Simulation summary

CuGeO₃ (P2₁/c) | HSE06 (remark: doubtful: two programs disagree under PBEsol) | calculated band gap: 3.33 eV [lab value: CuGeO3 (Pmma): optical gap = 3.5 eV (roughly, at an unstated temperature, from the absorption edge)]
Li₅Sc₃ (Cmmm) | LDA | density of states within about 0.4 eV of the Fermi level: 1.184 states/eV per atom
Co₂Ga₂Ge(101̄0) (P3̄m1), 10.2 Å thin film | PBEsol | surface energy: 1.98 J/m2
Bi2S2Se (Immm) | LAK | electron effective mass: 0.20 m_e
MoP2 (Cmc21), Ru substituting for Mo, 1 in 12 | HSE06 | substitution energy: 0.61 eV
CuO₆Ta₂(100) (P1̄), 7.3 Å thin film | PBEsol (remark: not the ground state) | magnetic moment: 0.11 μB/atom
SrCaN4 (C2), Lu substituting for Sr, 1 in 4 | PBEsol | lattice constant a: 6.348 Å | lattice constant b: 3.960 Å | lattice constant c: 6.479 Å | mean distance from the doped site to its 10 nearest neighbours: 2.527 Å | change in volume per atom: -3.312 %
FeSi (Pm-3m), Cu substituting for Si, 1 in 16 | HSE06 | density of states within about 0.4 eV of the Fermi level: 0.144 states/eV per atom
F₆SnSr (R3̄), aluminum at the tin position, 1-in-4 replacement | PBEsol | net spin moment of the cell: 1 μB | largest spin moment on one atom: 0.157 μB
BaCoGe (P4/nmm) | PET-OMat-S (machine-learned potential) | volume: 27.2 Å³/atom
Ag₅AlCu₆ (Cm), neutral vacancy on the silver sublattice (next to 5 Ag, 2 Al and 5 Cu), pure-element reservoirs, 36-atom supercell | SG4 (remark: doubtful: it includes the strain energy of another functional's geometry) | formation energy: 1.17 eV
D022 VAl3 (I4/mmm), Sb substituting for Al (site 2 of 2), 1 in 27 | PBEsol | lattice constant a: 3.764 Å | lattice constant c: 8.254 Å | mean distance from the doped site to its 12 nearest neighbours: 2.806 Å | change in volume per atom: 1.458 %
BaPt4As6 (C2/c) | r2SCAN | lattice constant a: 8.751 Å | lattice constant b: 8.385 Å | lattice constant c: 12.07 Å | β of the conventional cell: 90.71 ° [lab value: a = 8.688, b = 8.333, c = 11.971 Å (X-ray diffraction, on the paper's own axes)]
Au₂BiSn(112̄0) (P6̄m2), 8.9 Å thin film | r2SCAN+SOC | work function: 4.40 eV
C₂Ge₃ (Imm2), neutral vacancy on the carbon sublattice (site 2 of 2), simulation box of 30 atoms | r2SCAN | density of states within about 0.4 eV of the Fermi level: 0.128 states/eV per atom
Br₄Li₂Mn (Cmmm), platinum at the lithium position, 1-in-8 replacement | mTASK | net spin moment of the cell: 21 μB | largest spin moment on one atom: 4.678 μB
AgRuScZr(110) (P4mm), 9.0 Å thin film | r2SCAN | surface energy: 1.48 J/m2
PdAu3 (P63/mmc), (10-10) surface, 9.8 Å film | PBEsol | work function: 5.37 eV
Pt3Ag5 (P4/mmm), (110) surface, 7.9 Å film | HSE06 | work function: 4.52 eV
C₃GaZr₄ (P6₃/mmc), neutral vacancy on the carbon sublattice (site 1 of 2), simulation box of 48 atoms | r2SCAN | mean outward shift of the defect site's first shell of neighbours: 0.104 Å | largest shift of a host atom: 0.105 Å
W2TiSiC4 (P3m1) | PET-MAD-S 1.6 (machine-learned potential) | formation energy: 0.10 eV/atom
ordered Mg₀.₂Hg₀.₈Te(010) (R3m), 9.2 Å thin film | HSE06 | calculated band gap: 1.57 eV
La5Ga2Sn (I4/mcm), neutral H interstitial, 32-atom cell, from the pure elements | HSE06 (remark: doubtful: it includes the strain energy of another functional's geometry) | formation energy: -0.82 eV
ordered HfTa₀.₅Nb₁.₅C₃ (P3̄m1), neutral vacancy on the hafnium sublattice, pure-element reservoirs, 36-atom supercell | HSE06 (remark: doubtful: it includes the strain energy of another functional's geometry) | formation energy: 6.95 eV